DFT results

DFT (PBEsol) run on ScHf₂NbO₈ (C2), point defect F(O) (4-fold site), on 1 of 16 sublattice sites (remark: doubtful: the result may have an error that comes from the set-up or the analysis) finished: largest local spin magnetic moment μ_spin = 0.380 Bohr magnetons
HSE12s run on SnPt₂Se₆, point defect In(Sn) in a sheet, on 1 of 4 sublattice sites finished: calculated maximum bandgap in the neighbourhood of the Fermi energy = 1.891 eV, total spin magnetic moment of the cell = 1 Bohr magnetons, largest local spin magnetic moment μ_spin = 0.045 Bohr magnetons
MACE-MPA-0 (machine-learned potential) run on BaMgSe₂O₈ (R3̄) finished: K_0 = 42 GPa
DFT (PBEsol) run on K₂MgZrSe₄ (P2/m) finished: K_0 = 42 GPa
HSE12s run on A15 V₃Sn finished: electronic DOS in a window of about ±0.4 eV centered on the Fermi energy = 0.845 states/eV per atom
hybrid DFT (HSE06) run on InGa₃P₂Sb₂ (P4̄m2), point defect In(Ga)× (next to 4 Sb), 32-atom supercell finished: calculated maximum bandgap in the neighbourhood of the Fermi energy = 0.764 eV, calculated E_LUMO − E_HOMO = 0.764 eV
DFT (PBEsol) run on HfZrCN(112̄0) (P3m1), 8.0-Å-thick slab finished: electronic DOS in a window of about ±0.2 eV centered on the Fermi energy = 0.405 states/eV per atom
hybrid DFT (HSE06) run on Sr₅AgZn₄(110) (P4/mmm), 5.4-Å-thick slab finished: calculated bandgap = 0.00 eV
DFT (PBEsol) run on wolframite-type NiMoO4 (P2/c), N substituting for O (next to 1 Mo and 2 Ni), 1 in 16 (remark: not the ground state) finished: calculated E_LUMO − E_HOMO = 0.000 eV
DFT (r2SCAN) run on CoPt₂O₆(112̄0) (P3̄1m), 10.2-Å-thick slab finished: work function Φ = 6.50 eV
hybrid DFT (HSE06) run on YPd₂Si₂(100) (I4/mmm), 10.2-Å-thick slab finished: electronic DOS in a window of about ±0.2 eV centered on the Fermi energy = 0.466 states/eV per atom
DFT (r2SCAN) run on NiAs-type AlP(112̄0) (P6₃/mmc), 7.2-Å-thick slab finished: mean nearest-neighbor separation = 2.445 angstrom, film thickness (nucleus to nucleus) = 7.557 angstrom, shortest nearest-neighbor distance = 2.445 angstrom
DFT (r2SCAN) run on LaAg₂Al₃ (P6/mmm), point defect Hf(La), on 1 of 9 sublattice sites (remark: doubtful) finished: substitution energy E_sub = 2.39 eV
DFT (r2SCAN) run on Sr3Cu2Ga7 (C2/m), Mn substituting for Cu, 1 in 6 finished: a-axis lattice constant = 9.841 angstrom, b lattice parameter = 5.683 angstrom, c = 9.292 angstrom, mean dopant-site bond length (CN = 6) = 2.642 angstrom, volumetric strain based on volume per atom = 0.776 %
rVV10 run on Zr3TaSe7Te (Cm) finished: heat of formation = -1.09 eV atom⁻¹
hybrid DFT (HSE06) run on Ag₂SnS₂Te(100) (Cmc2₁), 12.3-Å-thick slab finished: surface energy σ = 0.13 J/m2
PET-MAD-S 1.6 (machine-learned potential) run on YAgAl (P6̄2m) finished: heat of formation = -0.47 eV atom⁻¹
DFT (r2SCAN) run on HgZn₂SeTe₂ (P3m1) finished: a-axis lattice constant = 4.330 angstrom, c = 21.25 angstrom
DFT (LDA) run on RuPd₅GeSi₂ (Amm2), point defect Ge(Pd)× (site 3 of 3), 36-site supercell, all Δμ = 0 relative to the elemental phases (remark: doubtful: it includes the strain energy of another functional's geometry) finished: ΔE_f = 0.26 eV
DFT (PBEsol) run on FePt5 (P-62m), (10-10) surface, 8.2 Å film finished: electronic DOS in a window of about ±0.2 eV centered on the Fermi energy = 1.415 states/eV per atom, spin polarization near E_F = 3.56 %, largest local spin magnetic moment μ_spin = 3.248 Bohr magnetons
r2SCAN+D3(BJ) run on Pd₄TeSe₃I₈ (Cm) finished: mean atomic volume = 29.1 Å3/atom
DFT (r2SCAN) run on LaCoC (P4₂/mmc), point defect Zr(La), on 1 of 8 sublattice sites finished: electronic DOS in a window of about ±0.4 eV centered on the Fermi energy = 0.620 states/eV per atom
rVV10 run on Ca₂CdI₆ (P3̄1m), point defect Caᵢ×, 27-site supercell, all Δμ = 0 relative to the elemental phases (remark: doubtful) finished: ΔE_f = -0.76 eV
r2SCAN+rVV10 run on La3MnGaS7 (P63) (remark: not the ground state) finished: mean atomic volume = 22.8 Å3/atom; vs experimental value: volume = 22.68 Å³/atom (diffraction)